| Formula | Symmetry | System | expt. | Theory | Remark | Result |
|---|---|---|---|---|---|---|
| zinc-blende BePo | F-43m | (110) surface | - | HSE06, as a correction to r²SCAN+rVV10 | - | ionisation energy by HSE06 5.03 eV; electron affinity by HSE06 at the most stable face 2.82 eV |
| LiCaP | Pnma, No. 62 | - | - | r²SCAN | - | density-of-states mass of the electrons 0.94 mₑ; density-of-states mass of the holes 0.56 mₑ; mean hole mass in r2SCAN 0.50 mₑ; electrons' least distance to the next band, among the states near their edge 0.00 eV; electron mass in the lightest direction 0.26 mₑ; electron mass in the heaviest direction 1.39 mₑ |
| CeMo₂Si₂C | P4/mmm, No. 123 | (001) slab | - | r²SCAN | - | adsorption energy of O by r2SCAN -1.80 eV; adsorption energy of N by r2SCAN -0.65 eV; adsorption energy of N less that of O by r2SCAN 1.149 eV |
| Gd₃AlO₆ | Cmc2₁, No. 36 | - | - | r²SCAN | - | energy of formation -3.7 eV per atom |
| KAlO2 | Pbca | - | - | HSE | - | net moment 0.0 μB per atom |
| PrMn2Ge2 | I4/mmm | (103) surface | - | r²SCAN | - | work function 3.8 eV |
| CuAu-ordered GaSb₀.₅As₀.₅ | - | - | - | r²SCAN with spin-orbit coupling | - | spin splitting at the valence edge in r2SCAN 0.000 meV; linear coefficient of the valence edge's spin splitting in r2SCAN 0.08 eV Å; share of Rashba's pattern in the valence edge's spins in r2SCAN 0.00 %; spin splitting at the conduction edge in r2SCAN 0.000 meV; linear coefficient of the conduction edge's spin splitting in r2SCAN 0.07 eV Å |
| LaCo3Ga2 | P6/mmm | - | - | r²SCAN | - | density 8.11 g/cm³; energy above competing phases 158 meV/atom; cohesive energy 4.22 eV/atom; states at Fermi level 0.71 per eV per atom |
| YCoSn | Pnma, No. 62 | - | - | r²SCAN | - | shear modulus 51 GPa; Young's modulus 126 GPa |
| V₅₄C | P4/mmm, No. 123 | NM calculation | - | r²SCAN | - | volume 13 Å³ per atom |
| arsenopyrite-type RuSbTe | - | - | band gap 0.5 eV, band gap 0.5 eV (thermal gap, from data above 500 K, resistivity vs temperature) | HSE | - | calculated least direct gap 1.58 eV; calculated band gap with spin-orbit coupling 1.44 eV |
| CuGeAsTe | Pmn21 | neutral Te vacancy, Te-rich | - | r²SCAN+rVV10 | - | defect formation energy 2.0 eV |
| Nb2N3 | Pnma | - | - | r²SCAN | - | shear modulus 150 GPa; Young's modulus 390 GPa |
| HfNb5C6 | C2/m | dilute P solute | - | r²SCAN | - | heat of solution of P on C's site 1.31 eV; heat of solution of P on C's site at saturation 2.34 eV; change of volume by one atom of P on C's site 10.5 Å³ |
| MoMn3B4 | Pm | - | - | r²SCAN | - | net moment 0.9 μB per atom |
| gamma-CuMoO₄ | - | - | - | HSE06 (on a learned potential's structures, which DFT didn't relax again where its forces were small, with any size correction from that potential's own relaxations, and in HSE06's lattice) | - | migration barrier for Cu by vacancies along the easiest path, by HSE06 1.06 eV |
| BaCdAsF | P4/nmm, No. 129 | - | - | derived from a search for surface states (r²SCAN) | - | share of the crystal's semilocal gap that the face keeps 88 % |
| Ba₂CdSe₃ | Pnma, No. 62 | (001) slab | - | r²SCAN+rVV10 | - | surface energy 0.5 J/m² |
| B33 HfPt | - | (131) slab | - | r²SCAN | - | surface energy 2.0 J/m² |
| Gd(CN₂)F | Cmcm, No. 63 | - | - | HSE | - | calculated least direct gap 4.03 eV; calculated band gap with spin-orbit coupling 3.98 eV |
| Mg₇Ga | P-6m2, No. 187 | - | - | r²SCAN | - | shear modulus 21 GPa; Young's modulus 55 GPa |
| Ag2C3S3 | P-1 | - | - | r²SCAN | - | net moment 0.0 μB per atom |
| SmSF | P4/nmm, No. 129 | - | band gap 2.53 eV (optical absorption edge) | GW (G0W0@r²SCAN) | 4f levels left out | calculated band gap 2.9 eV |
| GaF3 | C2/m | - | GaF3 (R-3c): bulk modulus 28 GPa (powder, angle-dispersive X-ray diffraction up to 10 GPa) | r²SCAN | - | bulk modulus 31 GPa |
| rutile-type ZrO₂ | - | - | ZrO2 (baddeleyite, P21/c): formation enthalpy -1097.5 kJ/mol (298.15 K) | HSE | - | energy of formation -3.5 eV per atom |
| Sc₂GeTe₄ | R-3m, No. 166 | - | - | vdW-DF-cx | - | net moment 0.0 μB per atom |
| Al3O3N | R-3m | - | - | HSE | - | calculated least direct gap 5.86 eV |
| YTa₃N₆ | P2₁/m, No. 11 | - | - | r²SCAN | - | calculated least direct gap 0.84 eV |
| LiSr₂ReN₄ | P2₁/m, No. 11 | - | - | HSE | - | calculated least direct gap 2.86 eV; calculated band gap with spin-orbit coupling 2.87 eV |
| orthorhombic AgInS₂ | - | - | volume 24.22 Å³/atom (diffraction) | HSE | - | volume 25 Å³ per atom |
| triclinic BiTaO₄ | - | - | band gap 3.06 eV (powder, UV-vis diffuse reflectance) | G0W0@r²SCAN | - | calculated band gap by G0W0 4.39 eV |
| TiBi₄ | P4/mcc, No. 124 | face: (0 0 1) | - | r²SCAN+rVV10, with faces that a learned potential relaxed and DFT didn't | - | formation energy of a 5 nm particle, from slabs that a learned potential relaxed and DFT didn't 0.053 eV per atom |